* C15 TiCo2, sodium replacing titanium (NaTi), 1 in 8: HSE06 density of states within about 0.4 eV of the Fermi level 0.797 states/eV per atom
* FeAg3C6N6 (P-31m, No. 162): vdW-DF2 density of states within about 0.4 eV of the Fermi level 0.375 states/eV per atom, spin polarisation near the Fermi level -53.68 %, largest spin moment on one atom 0.739 μB
* TaRu3Si2 (P4/mmm, No. 123): PET-OMat-S (machine-learned potential) bulk modulus 241 GPa
* Ge2PtSe2Te2 (C2/m, No. 12): HSE06+D3 mean spacing of the layers 8.338 Å
* Hf2Ta3Sb4 (Cm): r2SCAN density of states within about 0.4 eV of the Fermi level 0.556 states/eV per atom, energy of mixing from Hf5Sb4 and Ta5Sb4 in the I4/m structure 49.12 meV/atom
* Ru5Ni3 (P-6m2), (11-20) surface, 4.0 Å film: HSE06 work function 4.37 eV
* MgZn2S2Te (Imm2, No. 44), (100) slab, 10.0 Å film: PBEsol computed smallest direct gap 1.669 eV
* InGa7PSb7 (Cm, No. 8), neutral antimony vacancy (VSb) (site 3 of 7), 32-atom cell, from the pure elements: LDA (remark: doubtful: it includes the strain energy of another functional's geometry) formation energy 2.95 eV
* IrAg2Zn6 (C2/m, No. 12): r2SCAN density of states within about 0.4 eV of the Fermi level 0.249 states/eV per atom
* MgYbGa4 (P-6m2), (11-20) surface, 10.9 Å film: r2SCAN mean distance to the nearest neighbour 2.703 Å, distance between the film's outermost nuclei 9.182 Å, shortest distance between two atoms 2.584 Å
* Ga4PAs3 (Amm2): r2SCAN lattice constant a 3.968 Å, lattice constant b 7.937 Å, lattice constant c 11.22 Å
* In5GaN6 (R3, No. 146), phosphorus replacing nitrogen (PN) (site 4 of 4), 1 in 12: M05 computed widest gap near the Fermi level 1.433 eV, computed gap between filled and empty levels 1.433 eV
* Ga5Al2Sb7 (Cm), Ge substituting for Ga (site 5 of 5), 1 in 15: r2SCAN computed gap between filled and empty levels 0.000 eV
* L12 TiPt3, lanthanum replacing titanium (LaTi), 1 in 8: r2SCAN density of states within about 0.4 eV of the Fermi level 0.457 states/eV per atom
* Zr2NiS4 (Cm, No. 8), (010) slab, 3.6 Å film: SG4 (remark: doubtful: it includes the strain energy of another functional's geometry) surface energy 0.77 J/m²
* CoPt3Ni3 (Imm2, No. 44): HISS net magnetic moment 0.86 μB per atom
* Y2Au (Pnma): r2SCAN+D3(BJ) volume 25.9 Å³ per atom [measured: volume 26.05 Å³/atom (293 K, diffraction)]
* molybdenum ditelluride (P-6m2, No. 187), free-standing 2D crystal, 2 layers: HSE06 electron affinity 3.73 eV [measured: MoTe2 (P63/mmc): electron affinity 4.14 eV (film, 5.6 nm, UPS valence edge combined with the Tauc gap)]
* Pt2Pd8Sn (C2/m, No. 12): PBEsol volume 15.0 Å³ per atom
* NiNbO4 (C2/m), (001) surface, 12.2 Å film: HSE03 density of states within about 0.2 eV of the Fermi level 0.061 states/eV per atom, spin polarisation near the Fermi level 100 %, largest spin moment on one atom 1.335 μB
* Ni2CuIn (I-4m2, No. 119), (100) slab, 5.6 Å film: PBEsol surface energy 1.76 J/m²
* Sc5Al3 (C2/m, No. 12), germanium replacing aluminum (GeAl) (next to 12 Sc), 1 in 12: r2SCAN substitution energy -0.70 eV
* MgScGa (P63/mmc, No. 194): HSE06 (remark: doubtful: it includes the strain energy of another functional's geometry) formation energy -0.48 eV per atom
* MnCuIn2 (P4/mmm, No. 123): r2SCAN computed band gap 0.00 eV
* AgAsSe (Pnma, No. 62): r2SCAN computed band gap 0.00 eV
* ZrPS (P4/nmm, No. 129), (100) slab, 3.6 Å film: MACE-MPA-0 (machine-learned potential) surface energy 0.54 J/m²
* Mg2Zn5Hg3S6Se4 (C2, No. 5): PET-OMat-S (machine-learned potential) formation energy -0.67 eV per atom
* V2FeS4 (C2/m, No. 12): BLYP (remark: doubtful) energy of mixing from V3S4 and Fe3S4 in the C2/m structure -9.167 meV/atom
* CoNiAl2 (P4/mmm): rVV10 net magnetic moment 0.14 μB per atom
* LaAuGe (P-6m2), (11-20) surface, 11.0 Å film: N12 density of states within about 0.2 eV of the Fermi level 0.646 states/eV per atom
* Cu4Al (I4/m, No. 87), (101) slab, 9.2 Å film: r2SCAN density of states within about 0.2 eV of the Fermi level 0.289 states/eV per atom
* Ba2YO3F (P4/nmm, No. 129), (100) slab, 6.5 Å film: r2SCAN surface energy 0.76 J/m²